crystal; space group; case; functional; remark; result; lab value
orthorhombic perovskite MgGeO3; -; (001)-oriented surface, 9.9 Å thin film; WC; doubtful: it includes the strain energy of another functional's geometry; surface energy γ 1.38 J/m^2; -
Al3As2Sb; I-4m2; Ge_Al defect (next to 4 As), 1 in every 15 substituted; LAK; doubtful; total magnetization of the cell 1 Bohr magnetons; -
GeTiO4; P-421m; (100)-oriented surface, 9.1 Å thin film; PBE; -; VBM depth below vacuum 7.86 eV; -
InGaSb2; C2; -; PET-OMAD-S (machine-learned potential); -; average volume per atom 31.5 A^3/atom; -
Sn2HgAu9; C2; (100)-oriented surface, 13.2 Å thin film; PBE; -; density of states within about 0.2 eV of the Fermi energy 0.301 states/eV per atom; -
MgAgAs-type SnAuLu; -; -; r2SCAN+rVV10; -; average volume per atom 23.7 A^3/atom; volume = 23.58 Å³/atom (diffraction)
BaNCSCl; P21/m; As_C defect, x_As = 12.5%; PBEsol; -; "cell parameter a 5.908 angstrom; b-axis lattice constant 4.602 angstrom; c-axis length 8.608 angstrom; average nearest-neighbor distance at the doped site 1.696 angstrom; per-atom volume change ΔV/V0 1.417 %"; -
WZ InP; -; (10-10)-oriented surface, 10.8 Å thin film; PBEsol+D3; -; VBM depth below vacuum 5.26 eV; InP (F-43m): ionisation energy = 5.7 eV (photoemission threshold)